Benchmark for brookite (TiO2)

Volume. Calculations give 10.86 Å³/atom with MACE-MPA-0+D3(BJ) (machine-learned potential), 11.05 Å³/atom with CHGNet 0.3.0 (machine-learned potential), 10.77 Å³/atom with r2SCAN+U, 10.37 Å³/atom with LDA, 10.62 Å³/atom with r2SCANh, 11 Å³/atom with GGA-PBE, 10.72 Å³/atom with r²SCAN, 10.63 Å³/atom with PET-OMAD-S (machine-learned potential), 10.83 Å³/atom with SevenNet-l3i5+D3(BJ) (machine-learned potential), 10.61 Å³/atom with HSE, 10.63 Å³/atom with PET-MAD-S 1.6+D3(BJ) (machine-learned potential), 10.49 Å³/atom with r2SCAN0, 10.65 Å³/atom with r2SCAN+rVV10 and 10.65 Å³/atom with GGA-PBEsol. In the lab it is 10.72 Å³/atom (diffraction).